DFT results

Formula  Space group  System  Method  Remark  Result  expt.
ZrCo₆Ge₆ (101̄1)  P6/mmm  3.8 Å thin film  r2SCAN  -  calculated Eg 0.0 eV  -
ordered NiGe₀.₁₂₅Si₀.₈₇₅  Cm  Ag substituting for Ni (site 4 of 6), 12.5% Ag doping  r2SCAN  -  lattice parameter a 11.40 Å; unit-cell parameter c 5.271 Å; average of the 10 shortest interatomic distances from the doping site 2.603 Å; ΔV/V (per-atom volumes) 5.034 %  -
B2 SiRu (110)  -  6.2 Å thin film  r2SCAN  -  surface energy per unit area 1.8 J/m²  -
Ag₂O₃  Fdd2  -  PBEsol  -  lattice parameter a 10.44 Å; b-axis lattice constant 12.82 Å; unit-cell parameter c 3.684 Å  a = 10.49, b = 12.869, c = 3.664 Å (diffraction, on the paper's own axes)
Sc₂InN₃ (100)  P2₁/m  11.1 Å thin film  PBE  doubtful: it includes the strain energy of another functional's geometry  surface energy per unit area 2.3 J/m²  -
Ti₂CO₂ (100)  I4̄m2  8.2 Å thin film  LDA  doubtful: it includes the strain energy of another functional's geometry  surface energy per unit area 1.5 J/m²  -
Ni₃Cu₃Al₂  R3̄m  -  EAM (force field)  -  atomic volume 13 Å³/atom  -
FeNiB₂  Pmc2₁  -  PBEsol  -  density of electronic states g(E) within roughly 0.4 eV on either side of the Fermi level 0.404 states/eV per atom  -
RuNiSi₄  P4/mmm  -  r2SCAN  -  lattice parameter a 3.832 Å; unit-cell parameter c 5.666 Å; density 5.432 g/cm^3; average distance from each atom to its closest neighbor 2.352 Å; smallest interatomic separation 2.337 Å  -
CdZnSSe  R3m  neutral Cd vacancy, 28-atom cell, from the pure elements  revPBE  doubtful: it includes the strain energy of another functional's geometry  defect formation energy 3.2 eV  -
TiHfCN  R3m  (11-20) surface, 9.5 Å film  PBE  -  average distance from each atom to its closest neighbor 2.099 Å; vertical distance between the film's topmost and bottommost nuclei 7.894 Å; smallest interatomic separation 2.003 Å  -
Al2PAs  R3m  (11-20) surface, 3.9 Å film  HSEsol  -  calculated Eg 2.8 eV  -
Nb₃Te₄ (0001)  P6₃/m  7.3 Å thin film  PBE  -  surface energy per unit area 0.8 J/m²  -
ordered CdSe₀.₅Te₀.₅ (112̄0)  P3m1  8.9 Å thin film  LDA  -  VBM depth below vacuum 5.7 eV  -
Ru₃Pt  Pm3̄m  -  PBE  -  density of electronic states g(E) within roughly 0.4 eV on either side of the Fermi level 1.025 states/eV per atom  -
HfTaSe4  P2/m  sheet, 3 layers  LDA  -  density of electronic states g(E) within roughly 0.2 eV on either side of the Fermi level 0.384 states/eV per atom  -
SnHf₃O₈  P2  -  r2SCAN  -  mean separation ⟨d⟩ between hafnium and its 6 closest neighbors 2.086 Å  -
β-Si3N4  P63/m  -  PBE+D3  -  calculated largest spacing between adjacent energy levels near the Fermi level 4.155 eV; calculated gap between the highest occupied and lowest unoccupied levels 4.155 eV  Si3N4 (amorphous): band gap 5.0 eV (298 K)
Cd₂SnSe₃  P3̄m1  -  PBE  -  lattice parameter a 4.142 Å; unit-cell parameter c 10.07 Å  -
ordered W₀.₅Mo₀.₅Se₁.₅Te₀.₅  P3m1  neutral W vacancy, 24-atom simulation cell, with respect to the elemental phases  LDA  doubtful: it includes the strain energy of another functional's geometry  defect formation energy 3.4 eV  -
wurtzite InAs (112̄0)  -  4.3 Å thin film  HSEsol  -  VBM depth below vacuum 5.8 eV  InAs (F-43m): ionisation energy 5.3 eV (photoemission threshold)
ordered Zr₀.₅Ti₀.₅O₂ (001)  P2₁  15.4 Å thin film  PBE  -  surface energy per unit area 2.1 J/m²  -
NbSSe  -  P substituting for Se in a sheet, 8.33% P doping  r2SCAN+rVV10  doubtful: the cells may differ in a second way, such as a distortion that only some of them made, so their differences needn't come from the stated change  density of electronic states g(E) within roughly 0.4 eV on either side of the Fermi level 0.619 states/eV per atom  -
YCdInO₄  R3m  neutral interstitial O, 28-site supercell  HSE06@PBE  -  calculated largest spacing between adjacent energy levels near the Fermi level 2.473 eV; calculated gap between the highest occupied and lowest unoccupied levels 2.473 eV  -
HfZr3O8  I-42m  neutral Zr vacancy (site 2 of 2), 24-atom cell, from the pure elements  MACE-MPA-0 (machine-learned potential)  -  defect formation energy 15.2 eV  -
ordered Cd₀.₅Hg₀.₅Te  Cm  neutral Hg vacancy (site 2 of 3), 36-site supercell  r2SCAN  -  mean outward displacement of first-shell atoms from the defect site -0.268 Å; largest displacement of a host atom 0.285 Å  -
ordered Ge₀.₅Si₀.₅O₂  Cmmm  neutral Ge vacancy, biaxially strained by +1.6% in the (001) plane (tetragonal {001}), cell of 24 atoms, relative to the elemental phases  SevenNet-0 (machine-learned potential)  -  defect formation energy 10.7 eV  -
Zr₂CN  P4/mmm  -  MACE-MPA-0 (machine-learned potential)  -  bulk modulus B0 256 GPa  -
ordered PtSi₀.₇₅Ge₀.₂₅  Pm  Bi substituting for Si (site 3 of 3), -3% biaxial strain in the (001) plane (indexed on the ordered cell), 16.7% Bi doping  LDA  -  density of electronic states g(E) within roughly 0.4 eV on either side of the Fermi level 0.379 states/eV per atom  -
SnGeSi₄  P1̄  neutral antisite Si on the Ge sublattice, 36-site supercell  PBEsol  -  calculated largest spacing between adjacent energy levels near the Fermi level 0.390 eV; calculated gap between the highest occupied and lowest unoccupied levels 0.390 eV  -
TaTiP₂  P4/mmm  -  SevenNet-0 (machine-learned potential)  -  atomic volume 16 Å³/atom  -
marcasite-type RuSb₂  -  neutral antisite Ru on the Sb sublattice, 24-site supercell  PBE  doubtful: the moment doesn't fit the electron count, so bands are partly filled on this k-mesh  calculated gap between the highest occupied and lowest unoccupied levels 0.000 eV  -